Calculated properties

r2SCAN run on AlN6Sc5 (C2/m, no. 12) finished: volumetric mass density = 4.232 g/cm³, average nearest-neighbor distance ⟨dNN⟩ = 2.184 Å, unit-cell edge length a = 13.71 Å, lattice constant b = 3.144 Å, c lattice constant = 6.279 Å, β (conventional cell) = 103.2 deg
PBEsol run on B3Ta2Zr (P-3m1, no. 164) finished: volumetric mass density = 10.66 g/cm³, average nearest-neighbor distance ⟨dNN⟩ = 2.309 Å, unit-cell edge length a = 3.286 Å, c lattice constant = 8.087 Å, mean B-site bond distance (CN = 6) = 2.328 Å
PBE run on Mn2SeTe (R3m) (remark: not the ground state) finished: volumetric mass density = 4.533 g/cm³, average nearest-neighbor distance ⟨dNN⟩ = 2.608 Å, unit-cell edge length a = 4.331 Å, c lattice constant = 21.41 Å, mean Mn-site bond distance (CN = 4) = 2.664 Å
PBEsol run on Mg3Sb2 (P-3m1) finished: volumetric mass density = 4.101 g/cm³, average nearest-neighbor distance ⟨dNN⟩ = 2.868 Å, unit-cell edge length a = 4.543 Å, c lattice constant = 7.168 Å, mean Sb-site bond distance (CN = 7) = 2.944 Å [observed: density = 4.088 g/cm³ (298 K), a = 4.573, c = 7.229 Å (D5_2)]
PBEsol run on diiron phosphide (Pnma, no. 62) finished: volumetric mass density = 7.558 g/cm³, average nearest-neighbor distance ⟨dNN⟩ = 2.166 Å, unit-cell edge length a = 5.511 Å, lattice constant b = 3.532 Å, c lattice constant = 6.442 Å, average first-shell bond length around the Fe site = 2.527 Å [observed: density = 6.86 g/cm³ (allabogdanite), a = 5.791, b = 3.552, c = 6.656 Å (powder XRD, on the paper's own axes)]
LDA run on Cs4O6SeW (P3, no. 143) finished: volumetric mass density = 5.030 g/cm³, average nearest-neighbor distance ⟨dNN⟩ = 2.162 Å, unit-cell edge length a = 6.566 Å, c lattice constant = 7.873 Å, mean Se-site bond distance (CN = 3) = 1.710 Å
PBEsol run on AgPdMn2As2 (P-4m2) (remark: not the ground state) finished: volumetric mass density = 8.190 g/cm³, average nearest-neighbor distance ⟨dNN⟩ = 2.560 Å, unit-cell edge length a = 3.846 Å, c lattice constant = 6.497 Å, mean Pd-site bond distance (CN = 12) = 2.760 Å
PBEsol run on corundum-type titanium sesquioxide (R-3c, no. 167) finished: volumetric mass density = 4.679 g/cm³, average nearest-neighbor distance ⟨dNN⟩ = 2.000 Å, unit-cell edge length a = 5.045 Å, c lattice constant = 13.89 Å, mean Ti-site bond distance (CN = 6) = 2.029 Å [observed: density = 4.6 g/cm³ (trigonal), a = 5.148, c = 13.636 Å (298 K)]
PBE run on Au2P2Y (I4/mmm, no. 139) finished: volumetric mass density = 9.570 g/cm³, average nearest-neighbor distance ⟨dNN⟩ = 2.622 Å, unit-cell edge length a = 3.962 Å, c lattice constant = 12.04 Å, mean Au-site bond distance (CN = 4) = 2.707 Å
PBEsol run on Na2FBr (P4/mmm) finished: volumetric mass density = 2.922 g/cm³, average nearest-neighbor distance ⟨dNN⟩ = 2.721 Å, unit-cell edge length a = 3.890 Å, c lattice constant = 5.442 Å, mean Na-site bond distance (CN = 6) = 2.741 Å
PBEsol run on Zr5Nb (Pmm2) finished: volumetric mass density = 7.092 g/cm³, average nearest-neighbor distance ⟨dNN⟩ = 2.900 Å, unit-cell edge length a = 3.050 Å, lattice constant b = 4.931 Å, c lattice constant = 8.548 Å, average first-shell bond length around the Zr site = 3.148 Å
PBE+D3(BJ) run on BPO4 (I222) finished: volumetric mass density = 2.504 g/cm³, average nearest-neighbor distance ⟨dNN⟩ = 1.518 Å, unit-cell edge length a = 4.226 Å, lattice constant b = 4.532 Å, c lattice constant = 7.323 Å, mean O-site bond distance (CN = 2) = 1.539 Å [observed: BPO4 (tetragonal, I-4): density = 2.807 g/cm³ (X-ray density, hydrothermally grown)]
r2SCAN run on antifluorite magnesium silicide finished: volumetric mass density = 2.001 g/cm³, average nearest-neighbor distance ⟨dNN⟩ = 2.745 Å, unit-cell edge length a = 6.338 Å, mean Mg-site bond distance (CN = 4) = 2.745 Å [observed: density = 1.99 g/cm³ (cubic, 298 K), a = 6.338 Å]
PBE run on ordered GaP0.6As0.4 (R3m, no. 160) finished: volumetric mass density = 4.471 g/cm³, average nearest-neighbor distance ⟨dNN⟩ = 2.407 Å, unit-cell edge length a = 3.960 Å, c lattice constant = 48.52 Å, mean Ga-site bond distance (CN = 4) = 2.426 Å
PBEsol run on HgMg3O6Zn2 (P3m1, no. 156) finished: volumetric mass density = 5.488 g/cm³, average nearest-neighbor distance ⟨dNN⟩ = 1.988 Å, unit-cell edge length a = 3.289 Å, c lattice constant = 16.16 Å, mean Hg-site bond distance (CN = 4) = 2.235 Å
PBEsol run on CuInSn2 (P-3m1, no. 164) finished: volumetric mass density = 7.483 g/cm³, average nearest-neighbor distance ⟨dNN⟩ = 2.737 Å, unit-cell edge length a = 4.347 Å, c lattice constant = 5.638 Å, mean Cu-site bond distance (CN = 8) = 2.737 Å
rev-vdW-DF2 run on ordered Sc0.5Al0.5BN2 (P3m1, no. 156) finished: volumetric mass density = 3.580 g/cm³, average nearest-neighbor distance ⟨dNN⟩ = 1.725 Å, unit-cell edge length a = 2.843 Å, c lattice constant = 9.915 Å, mean Sc-site bond distance (CN = 3) = 1.971 Å
PBEsol run on ThCo2Sn2 (P4/nmm), spins alternating (100) planes finished: volumetric mass density = 10.28 g/cm³, average nearest-neighbor distance ⟨dNN⟩ = 2.633 Å
PBE+D3(BJ) run on ordered In0.5Ga0.5O (P-6m2, no. 187) finished: volumetric mass density = 6.051 g/cm³, average nearest-neighbor distance ⟨dNN⟩ = 2.048 Å, unit-cell edge length a = 3.307 Å, c lattice constant = 12.55 Å, mean O-site bond distance (CN = 3) = 2.048 Å
r2SCAN run on rubidium trisulfide (Cmc2_1, no. 36) finished: volumetric mass density = 2.893 g/cm³, average nearest-neighbor distance ⟨dNN⟩ = 2.569 Å, unit-cell edge length a = 7.502 Å, lattice constant b = 10.53 Å, c lattice constant = 7.760 Å, average first-shell bond length around the Rb site = 3.478 Å [observed: density = 2.68 g/cm³, a = 7.513, b = 10.375, c = 7.769 Å (diffraction, on the paper's own axes)]
PBEsol run on ordered Al0.25In0.75Sb0.25P0.75 (R3m, no. 160) finished: volumetric mass density = 4.659 g/cm³, average nearest-neighbor distance ⟨dNN⟩ = 2.492 Å, unit-cell edge length a = 8.367 Å, c lattice constant = 10.34 Å, mean P-site bond distance (CN = 4) = 2.531 Å
PBE run on CuAl2-type chromium diantimonide, spins alternating (100) planes finished: volumetric mass density = 8.167 g/cm³, average nearest-neighbor distance ⟨dNN⟩ = 2.826 Å [observed: CrSb2 (loellingite, Pnnm): density = 7.24 g/cm³]
r2SCAN run on strontium iodide (Fm-3m, no. 225), -1.5% biaxial strain in the (001) plane finished: volumetric mass density = 4.465 g/cm³, average nearest-neighbor distance ⟨dNN⟩ = 3.455 Å, shortest I–X distance (X in the first shell) = 3.455 Å, first-shell I bond distance (max.) = 3.455 Å, out-of-plane strain normal to (001) = 0.577 % [observed: unstrained SrI2 (Pbca): density = 4.55 g/cm³]
PBE+D3(BJ) run on germanium carbide (P6_3/mmc, no. 194) finished: volumetric mass density = 3.968 g/cm³, average nearest-neighbor distance ⟨dNN⟩ = 1.864 Å, unit-cell edge length a = 3.229 Å, c lattice constant = 7.847 Å, mean Ge-site bond distance (CN = 3) = 1.864 Å